DFT results

DFT-HSE06 gives the (110) surface of Nb2MoCo (Fm-3m) (8.8 Å film) a DOS within ~0.2 eV of EF of 0.533 states/eV per atom, a degree of spin polarisation around EF of 26.00 % and a largest local spin magnetic moment μ_spin of 1.891 μ_B.

WC gives intermetallic Mn₃Pt (Pm3̄m) a DOS within ~0.2 eV of EF of 1.155 states/eV per atom, an average electron speed at the Fermi level of 3.688 10⁵ m/s, a degree of spin polarisation around EF of 16.72 % and a largest local spin magnetic moment μ_spin of 0.597 μ_B. Experiment gives it an ordered moment of 3 μB (for Mn, give or take 0.3, at 77 K, by neutron diffraction, on a powder).

r²SCAN+SOC gives an intermetallic Rh₄Cu(110) slab (I4/m) (12.6 Å thick film) a DOS within ~0.2 eV of EF of 1.296 states/eV per atom.

DFT (LDA) predicts that an intermetallic NiCuAl(010) slab (Cmcm) (11.7 Å thick film) (remark: doubtful) has a DOS within ~0.2 eV of EF of 0.510 states/eV per atom.

optB88-vdW gives SrRh2Ga2 (P4/nmm) a DOS within ~0.2 eV of EF of 0.424 states/eV per atom.

mBEEF predicts that a (001) film of AuAg4 (about 10 Å thick ({100} on the underlying cubic axes), with Pd for the outermost Ag) has a DOS within ~0.2 eV of EF of 0.423 states/eV per atom.

r²SCAN+SOC predicts that titanium niobium germanide (TiNb₂Ge₆) (C222) has a DOS within ~0.2 eV of EF of 0.276 states/eV per atom.

DFT-PBEsol gives a film with its surfaces parallel to the (101) planes of intermetallic Sc₃Ru₂Pt (thickness ≈ 12 Å, indexed as {310} in the underlying cubic cell, Co substituted for the outermost Ru) a DOS within ~0.2 eV of EF of 0.547 states/eV per atom, a degree of spin polarisation around EF of -4.93 % and a largest local spin magnetic moment μ_spin of 0.809 μ_B.

DFT-PBEsol predicts that an intermetallic La₉Ga₄(101) slab (I4/m) (14.0 Å thick film) has a DOS within ~0.2 eV of EF of 1.227 states/eV per atom.

DFT-HSE06 predicts that ZrVGe (I4/mmm) has a DOS within ~0.2 eV of EF of 0.402 states/eV per atom.

DFT-HSE06 gives an intermetallic MgTi(101) slab (P4/nmm) (10.9 Å thick film) a DOS within ~0.2 eV of EF of 0.404 states/eV per atom.

DFT-HSE06 gives a film with its surfaces parallel to the (010) planes of intermetallic Sc₄FeGa (thickness t ≈ 12 Å (ordered-cell indices), Ti substitution at the outermost Sc sites) a DOS within ~0.2 eV of EF of 0.611 states/eV per atom.

DFT-PBEsol gives an intermetallic TaW₃(010) slab (Immm) (4.5 Å thick film) a DOS within ~0.2 eV of EF of 1.202 states/eV per atom.

DFT-PBEsol gives intermetallic Nb₄Ru₅Ni (C2/m) a DOS within ~0.2 eV of EF of 0.696 states/eV per atom.

DFT-r2SCAN predicts that a (10-10) film of Zr2CoGa3 (about 9 Å thick (on the ordered crystal's own axes), with Si for the outermost Ga) has a DOS within ~0.2 eV of EF of 0.837 states/eV per atom.

r²SCAN+SOC predicts that an intermetallic Ca₃Au₂AgIn₃(101̄0) slab (P6̄2m) (13.7 Å thick film) (remark: doubtful) has a DOS within ~0.2 eV of EF of 0.448 states/eV per atom.

DFT (LDA) predicts that a Ti₃C₂O(010) slab (C2/m) (13.6 Å thick film) has a DOS within ~0.2 eV of EF of 0.423 states/eV per atom.

DFT-PBEsol predicts that an intermetallic SrAu₂Zn₂(100) slab (P4/nmm) (4.5 Å thick film) (remark: doubtful: the k-mesh, or the interpolation on it, may be too coarse) has a DOS within ~0.2 eV of EF of 0.373 states/eV per atom.

DFT-PBEsol gives a (100) slab of silver fluoride (AgF₃) (Pnma) (8.6 Å thick film) a DOS within ~0.2 eV of EF of 0.347 states/eV per atom.

HISS predicts that a Hf₄AlC₂Se(112̄0) slab (P6̄m2) (5.0 Å thick film) has a DOS within ~0.2 eV of EF of 0.469 states/eV per atom.

rev-vdW-DF2 gives a film with its surfaces parallel to the (112̄0) planes of calcium gold arsenide (CaAuAs) (thickness t ≈ 11 Å (ordered-cell indices), Sb substitution at the outermost As sites) a DOS within ~0.2 eV of EF of 0.289 states/eV per atom.

DFT-HSE06 gives a (112̄0) slab of zirconium iron antimonide (ZrFeSb) (P6₃mc) (6.5 Å thick film) a DOS within ~0.2 eV of EF of 0.339 states/eV per atom, a degree of spin polarisation around EF of 1.79 % and a largest local spin magnetic moment μ_spin of 2.875 μ_B.

DFT-HSE06 predicts that the (001) surface of Fe3N2 (Pnma) (11.0 Å film) has a DOS within ~0.2 eV of EF of 0.082 states/eV per atom, a degree of spin polarisation around EF of -60.42 % and a largest local spin magnetic moment μ_spin of 3.601 μ_B.

DFT-PBEsol gives a film with its surfaces parallel to the (010) planes of Y₂GeAs (thickness t ≈ 11 Å (ordered-cell indices), Lu substitution at the outermost Y sites) a DOS within ~0.2 eV of EF of 0.467 states/eV per atom.

DFT-PBEsol predicts that the (110) surface of Mg3PtAu2 (P4/mmm) (4.5 Å film) (remark: doubtful) has a DOS within ~0.2 eV of EF of 0.501 states/eV per atom.

HISS gives an intermetallic Sc₂ZnGa(110) slab (Fm3̄m) (11.7 Å thick film) a DOS within ~0.2 eV of EF of 0.605 states/eV per atom.

r²SCAN+D3(BJ) predicts that the (10-10) surface of Ru3PtGa4 (R-3m) (6.1 Å film) has a DOS within ~0.2 eV of EF of 0.717 states/eV per atom.

DFT (LDA) predicts that an Y₆C₂NTe₃(010) slab (C2/m) (16.9 Å thick film) has a DOS within ~0.2 eV of EF of 0.340 states/eV per atom.

vdW-DF-C09 gives an intermetallic MgPd₅Zn₂(100) slab (I4/mmm) (4.1 Å thick film) a DOS within ~0.2 eV of EF of 0.182 states/eV per atom.

DFT-HSE06 gives an intermetallic Sc₂PdCu(110) slab (P4/mmm) (4.6 Å thick film) a DOS within ~0.2 eV of EF of 0.640 states/eV per atom.

DFT-r2SCAN predicts that a TiNbCN(001) slab (C2/m) (15.5 Å thick film) has a DOS within ~0.2 eV of EF of 0.367 states/eV per atom.

BEEF-vdW gives a (001) slab of ruthenium oxide (Ru₂O₅) (C2/m) (9.7 Å thick film) a DOS within ~0.2 eV of EF of 0.671 states/eV per atom.